First-principles data

Within DFT-PBE, Cd₅S₂SeTe₂ (I-4m2, no. 119) (uniaxial [001] strain of +1.2%) is found to have an a of 4.425 angstrom, a lattice constant c of 31.46 angstrom, a crystal density of 5.178 g/cm3, a ⟨dNN⟩ of 2.688 angstrom, a shortest Te nearest-neighbour distance of 2.836 angstrom and a maximum first-shell Te–neighbour separation r_max of 2.837 angstrom.
Within DFT (LDA), Sn₂AsBr (Pmn2₁, no. 31) (remark: doubtful: the gap is so narrow that the bands may be inverted) is found to have a CBM effective mass of 0.20 m₀.
cadmium monosulfide (P3m1, no. 156) (-1.5% biaxial strain parallel to (0001)) was studied in DFT (r2SCAN), where its average volume per atom equals 25 Å³/atom. Measurements on unstrained CdS (F-43m) find a volume of 24.81 Å³/atom (diffraction).
PbZnS₂ (P3m1, no. 156) was studied in hybrid DFT (HSE06), where its computed Eg (direct) equals 2.136 eV.